{"compound": "rock-salt YS", "space_group": "Fm-3m", "method": "PBEsol", "volume [Å³ per atom]": 20, "measured": "volume 20.65 Å³/atom (diffraction)"}
{"compound": "LaLi", "space_group": "P4/mmm, #123", "method": "PBE", "volume [Å³ per atom]": 29}
{"compound": "In2Mg3", "space_group": "R-3m, #166", "method": "PBE", "volume [Å³ per atom]": 24}
{"compound": "Al3GaSb4", "space_group": "P3m1, #156", "method": "PBE", "volume [Å³ per atom]": 30}
{"compound": "Hg3BeTe4", "space_group": "P-43m, #215", "method": "PET-OMAD-S (machine-learned potential)", "volume [Å³ per atom]": 31}
{"compound": "SnHfO4", "space_group": "Cmmm", "method": "MACE-MPA-0 (machine-learned potential)", "volume [Å³ per atom]": 13}
{"compound": "Heusler Ga2RhLi", "method": "LDA", "volume [Å³ per atom]": 13, "measured": "volume 13.55 Å³/atom (diffraction)"}
{"compound": "β-tin Ge", "space_group": "I41/amd", "method": "GFN1-xTB (tight binding)", "volume [Å³ per atom]": 19, "measured": "Ge (Fd-3m): volume 22.64 Å³/atom (298 K, diffraction)"}
{"compound": "gold (Au)", "system": "at 1.5 GPa", "method": "PBE", "volume [Å³ per atom]": 18, "measured": "Au (Fm-3m) at ambient pressure: volume 16.88 Å³/atom (293 K, diffraction)"}
{"compound": "rock salt strontium selenide", "method": "PET-OMAD-S (machine-learned potential)", "volume [Å³ per atom]": 30, "measured": "volume 30.23 Å³/atom (diffraction)"}
{"compound": "AlB2-type hafnium diboride", "space_group": "P6/mmm, #191", "system": "at 2.5 GPa", "method": "r2SCAN", "volume [Å³ per atom]": 10, "measured": "HfB2 (P6/mmm) at ambient pressure: volume 9.90 Å³/atom (diffraction)"}
{"compound": "gamma-molybdenum monocarbide", "method": "r2SCAN", "volume [Å³ per atom]": 10}
{"compound": "CsCl-type CdSr", "method": "PBEsol", "volume [Å³ per atom]": 31, "measured": "volume 32.07 Å³/atom (diffraction)"}
{"compound": "zinc oxide (ZnO)", "space_group": "F-43m, #216", "system": "at 15 GPa", "method": "PBEsol", "volume [Å³ per atom]": 11, "measured": "ZnO (P63mc) at ambient pressure: volume 11.80 Å³/atom (diffraction)"}
{"compound": "aurostibite (gold diantimonide)", "method": "r2SCAN", "volume [Å³ per atom]": 25, "measured": "volume 24.60 Å³/atom (diffraction)"}
{"compound": "zinc selenide (ZnSe)", "method": "rev-vdW-DF2", "volume [Å³ per atom]": 23, "measured": "volume 22.76 Å³/atom (diffraction)"}